Calculated properties

* Ge2Sc (space group Fmmm): HISS N(E) within ~0.4 eV of E_F 0.382 states/eV per atom
* Mo2Pb3Sb (space group Fmm2): PET-OMat-S (machine-learned potential) K_0 92 GPa
* Ni2CuAuSn8 (space group I4/mmm): optB88-vdW N(E) within ~0.4 eV of E_F 0.447 states/eV per atom
* HfMnRu2 (space group P4/mmm): hybrid DFT (HSE06) average volume per atom 15.4 Å3/atom
* PdNi2InSb (space group P3m1), pressurized to 5 GPa: MACE-MPA-0 (machine-learned potential) lowest zone-centre optic mode frequency (negative when imaginary) 76.61 cm-1
* MgCdHgZnSe4 (space group Pm): DFT (PBEsol) hole effective mass (harmonic mean over directions) 0.177 m_e, G_H 17.19 GPa, Hill-averaged Young's modulus 46.56 GPa, Voigt-Reuss-Hill Poisson ratio ν_VRH 0.354, polycrystalline P-wave velocity 3.659 km s⁻¹
* VAu (space group P4/nmm), on the lattice of TiAu: PBEsol+DMFT largest screened d-shell local moment in the paramagnetic phase 1.121 μB, largest equal-time local magnetic moment of any d shell 2.254 μB, ratio of the quasiparticle effective mass to the band mass 2.232
* Sr3PCl3 (space group Pm-3m): PET-OMat-S (machine-learned potential) E_f -2.16 eV/atom
* strontium aluminum niobate (space group P4/mmm): DFT (r2SCAN) average volume per atom 12.0 Å3/atom
* Sc2Te (space group I4/mmm), +3% biaxial strain in the (001) plane, other dimensions held: hybrid DFT (HSE06) theoretical VBM–CBM gap 0.00 eV
* Y2Ir2Cu (space group Immm), -4.5% uniaxial strain along [010], other dimensions held: DFT (r2SCAN) lowest zone-centre optic mode frequency (negative when imaginary) 92.87 cm-1
* CsRb2MgCl5 (space group Immm): DFT (LDA) (remark: doubtful) hole effective mass (harmonic mean over directions) 2.512 m_e
* Lu2BiSbO6 (space group R3): GAM hole effective mass (harmonic mean over directions) 2.566 m_e
* KAuSe2 (space group P4/mbm), -2% biaxial strain in the (100) plane: DFT (r2SCAN) average volume per atom 27.3 Å3/atom; vs experiment: unstrained KAuSe2 (P4/mbm): volume 27.16 Å³/atom (diffraction)
* GaAlN2 (space group P4/mmm), -3% [100] uniaxial strain: DFT (r2SCAN) average volume per atom 8.7 Å3/atom
* LiCu2VSe4 (space group P-42m): BLYP theoretical min. direct gap 0.748 eV
* L12 FePd3, +4.5% (110) biaxial strain: SevenNet-l3i5 (machine-learned potential) average volume per atom 15.6 Å3/atom
* Sr2ZnCd3Ga2Si2 (space group C2): DFT (LDA) theoretical VBM–CBM gap 0.00 eV
* Sc2AlGaN4 (space group C2/m): DD-RSH-CAM theoretical min. direct gap 3.229 eV
* HfTaCu (space group P4/nmm): DFT (LDA) N(E) within ~0.2 eV of E_F 1.263 states/eV per atom
* NbTa2Mo (space group Fm-3m): DFT (PBEsol) average volume per atom 16.9 Å3/atom
* Ca2CuN2 (space group C2/m): rMS-RPBEl theoretical VBM–CBM gap 0.41 eV
* lithium aluminum selenide (space group R-3m): BEEF-vdW (remark: without LO-TO splitting) top zone-centre optical mode 394 cm-1
* NaK2P (space group Fm-3m): DFT (r2SCAN) lowest zone-centre optic mode frequency (negative when imaginary) 19.38 cm-1, optical anisotropy Δn (n_e − n_o) 0.000
* GeSiC2 (space group P-6m2): PBEsol on HSE06 bands with spin–orbit coupling directionally averaged electron mobility at room temperature 174.8 cm²/(V s), 300 K electron mobility parallel to the basal plane 236.7 cm²/(V s), electron mobility (∥ c, 300 K) 50.86 cm²/(V s), μ_n (∥ stress, 300 K) 236.7 cm²/(V s), mean transverse electron mobility (⊥ to the loading axis, 300 K) 143.8 cm²/(V s), hole mobility μ_h at room temperature (averaged over directions) 65.42 cm²/(V s)
* BaVZnF6 (space group P312): hybrid DFT (HSE06) density 4.231 g/cm^3, avg. NN distance r_NN 2.115 Å, cell parameter a 5.479 Å, unit-cell edge length c 5.551 Å, mean distance d_avg of the 6 nearest atoms from the Ba site 2.615 Å
* CsRbCdZrO4 (space group I-4): DSH theoretical VBM–CBM gap 6.10 eV
* Cu2In3 (space group P-3m1): DFT (r2SCAN) density 8.135 g/cm^3, avg. NN distance r_NN 2.717 Å, cell parameter a 4.500 Å, unit-cell edge length c 5.488 Å, mean distance d_avg of the 11 nearest atoms from the Cu site 2.858 Å
* YSc2N (space group R-3m): hybrid DFT (HSE06) C13 25.17 GPa, C33 142.1 GPa, C44 14.90 GPa, Voigt-Reuss-Hill Poisson ratio ν_VRH 0.326, polycrystalline P-wave velocity 5.264 km s⁻¹, shear sound speed (polycrystalline) 2.674 km s⁻¹
* KNdTe2 (space group R-3m): PBEsol+U net magnetic moment μ 0.75 μB per atom
* Sn2Si4GeC (space group Cmm2): DFT (r2SCAN) density 4.361 g/cm^3, avg. NN distance r_NN 2.221 Å, cell parameter a 7.678 Å, b-axis length 7.794 Å, unit-cell edge length c 5.528 Å, mean nearest-neighbour distance of Si 2.185 Å
* cristobalite-type PNO (space group I212121): DFT (r2SCAN) lowest zone-centre optic mode frequency (negative when imaginary) 229.1 cm-1, direction-averaged optical dielectric constant 3.042, direction-averaged n(0) 1.744